First-principles data

[r2SCAN] ScNb2Si (space group P4/mmm), on the lattice of ScNb2Al: density of states within about 0.2 eV of the Fermi level = 0.810 states/eV per atom, Drude plasma energy (mean over directions) = 4.374 eV, Drude plasma energy (in the basal plane) = 4.588 eV, Drude plasma energy (along c) = 3.913 eV, resistivity times mean free path, ρλ (mean over directions) = 11.15 10⁻¹⁶ Ω m², resistivity times mean free path, ρλ (in the basal plane) = 10.11 10⁻¹⁶ Ω m²
[r2SCAN] tetragonal BaSe3 (space group #113), under uniaxial strain of +3.6% in the [100] direction: volume = 29 Å³/atom [experiment: unstrained BaSe3 (P-421m): volume = 28.15 Å³/atom (diffraction)]
[PBEsol] hexagonal Sr3BAsO3 (space group #194): bulk modulus = 59 GPa
[PET-OMAD-S (machine-learned potential)] ScZrRhCu (space group F-43m): bulk modulus = 130 GPa
[HSE06] rhombohedral AlGa3InSb5 (space group #160), under biaxial strain of +2% in the (0001) plane: calculated smallest direct gap = 0.285 eV
[B1WC] monoclinic AlIn3As3Sb (space group #6): calculated band gap = 0.3 eV
[PBEsol] tetragonal Pt8MoCr (space group #83): bulk modulus = 275 GPa
[HSE06] trigonal Ni2LaMgP2 (space group #164) (remark: without LO-TO splitting): highest zone-center phonon = 321 cm-1
[r2SCAN] CsNa2Sb (space group R3m): volume = 43 Å³/atom
[HSE06] monoclinic BaSiS3 (space group #12): volume = 26 Å³/atom
[PBEsol] trigonal VMoCr2N4 (space group #156), under biaxial strain of +1.6% in the (0001) plane: volume = 9 Å³/atom
[PBEsol] chalcopyrite InAgSe2, under biaxial strain of +0.5% in the (110) plane (remark: without LO-TO splitting): highest zone-center phonon = 201 cm-1 [experiment: unstrained InAgSe2 (I-42d): highest zone-centre phonon = 219 cm⁻¹ (single crystal, polarised far-infrared reflectivity at room temperature)]